Calculations on an isolated sheet of HAlO2 (in-plane uniaxial ε = +2.4%, ⊥ shortest lattice translation, other dimensions kept constant) with PBE yield a theoretical lowest direct bandgap of 4.341 eV.

Calculations on a sheet of WMoSe4 (on the lattice of WMoS4) with HSE06@PBE yield a theoretical lowest direct bandgap of 1.904 eV.

Experiment gives YNbO4 (C2/c) a band gap of 4.1 eV. Calculations on YNbO4 (P2/c) with PBE0@PBE yield a theoretical lowest direct bandgap of 6.490 eV.

With HSE06@PBE, we obtain for BaMg2Bi2 (P-3m1) (+2.4% uniaxial strain along [0001], other dimensions held) a theoretical lowest direct bandgap of 1.188 eV.

With HSE06@PBE, we obtain for trigonal Al2GaP3 (P3m1, No. 156) (biaxially strained by -1.5% in the (11-20) plane, cell otherwise fixed) a theoretical lowest direct bandgap of 3.021 eV.

With B3PW91, we obtain for S (P3121) a theoretical lowest direct bandgap of 3.223 eV.

Calculations on tetragonal Cu2CaGeSe4 (I-4, No. 82) (keeping the CaCu2SnSe4 lattice) with PBE+D3 (remark: doubtful: the gap is so narrow that the bands may be crossed or inverted) yield a theoretical lowest direct bandgap of 0.067 eV.

With HSE06@PBE, we obtain for tetragonal SnMgO2 (P4mm, No. 99) (2 GPa) a theoretical lowest direct bandgap of 2.817 eV.

As measured, SiC (cubic, F-43m) has a smallest direct gap of 6.0 eV (300 K). With r2SCAN+rVV10, we obtain for 33R-SiC (R3m) a theoretical lowest direct bandgap of 3.520 eV.

With HSEsol, we obtain for SnGeO2 (Cm) a theoretical lowest direct bandgap of 2.961 eV.

In the lab, BN (hexagonal layered, P63/mmc) shows a smallest direct gap of 6.36 eV (film, 300 K, photocurrent excitation spectroscopy). Calculations on BN (F-43m) with RPBE yield a theoretical lowest direct bandgap of 8.921 eV.

Calculations on monoclinic In3ScBi2N6 (C2, No. 5) (keeping the Y2ScIn3N6 lattice) with HSE06 yield a theoretical lowest direct bandgap of 1.108 eV.

Calculations on CsRb3Cl2Br2 (I4/mmm) with HSE06@PBE yield a theoretical lowest direct bandgap of 5.591 eV.

As measured, LaLuO3 (perovskite, Pnma) has an optical gap of 5.6 eV. Calculations on trigonal lanthanum lutetium oxide (LaLuO3) (P3m1, No. 156) with GW (G0W0 from PBE) (remark: doubtful) yield a theoretical lowest direct bandgap of 5.371 eV.

In experiments on unstrained GaInO3 (β-Ga2O3 type, C2/m), the band gap is 3.3 eV (approximate). With HSE06@PBE, we obtain for rhombohedral GaInO3 (R32, No. 155) (+1.5% shear, axes [0001] and [1-100]) a theoretical lowest direct bandgap of 3.098 eV.

With revPBE, we obtain for rhombohedral GeSi3 (R3m, No. 160) (-0.75% equibiaxial strain in (0001)) a theoretical lowest direct bandgap of 1.292 eV.

Experiment gives unstrained HfO2 (phase not stated) a smallest direct gap of 5.9 eV. Calculations on tetragonal hafnia (-1% equibiaxial strain in (110)) with HSE06@PBE yield a theoretical lowest direct bandgap of 6.499 eV.

With r2SCAN, we obtain for cubic sodium tetraselenophosphate (I-43m, No. 217) a theoretical lowest direct bandgap of 1.538 eV.

With PBEsol, we obtain for monoclinic Ti2ZrHfO8 (Cm, No. 8) a theoretical lowest direct bandgap of 2.983 eV.

With PBEsol, we obtain for InGaAl2O6 (Cm) (-3% biaxial strain in the (010) plane) a theoretical lowest direct bandgap of 3.139 eV.

With GW (G0W0 from PBE), we obtain for trigonal Ga6P5As (P3m1, No. 156) a theoretical lowest direct bandgap of 2.092 eV.

With HSE06, we obtain for trigonal Al3YN4 (P3m1, No. 156) a theoretical lowest direct bandgap of 3.752 eV.

Calculations on rhombohedral TaLaBa2O6 (R-3, No. 148) with PW91 yield a theoretical lowest direct bandgap of 3.701 eV.

Calculations on orthorhombic Al3GaP2As2 (Pmm2, No. 25) with PBEsol yield a theoretical lowest direct bandgap of 1.353 eV.